Computed values

| Formula | Symmetry | Theory | Result | experiment |
|---|---|---|---|---|
| PrScO3 | Pnma | DFT (r2SCAN) | low-frequency dielectric constant 24.0 | PrScO3 (Pnma): static permittivity 29 (film, along b, microwave microscopy) |
| MgRh4Al3 | #229 | DFT (r2SCAN) | volume per atom 13.5 Å3/atom | - |
| YP12I3 | #2 | r2SCAN+rVV10 | heat of formation -0.38 eV atom⁻¹ | - |
| Rb2PtCl4 (rubidium tetrachloroplatinate) | #123 | G0W0 with spin-orbit coupling | theoretical electronic band gap 4.52 eV | - |
| Li2CuSiP | #25 | DFT (r2SCAN) | maximum phonon frequency ω_max at the Gamma point (no NAC) 469 cm-1; minimum optical vibrational frequency -102 cm-1 | - |
| WO3 (tungsten trioxide) | #146 | hybrid DFT (HSE06) | theoretical electronic band gap 3.47 eV | WO3 (P21/c): band gap 2.7 eV (n-type) |
| BaCaAs | #139 | r2SCAN+rVV10 | net magnetic moment μ 0.00 μ_B/atom | - |
| Ca2MgPN | #25 | DFT (r2SCAN) | volume per atom 18.7 Å3/atom | - |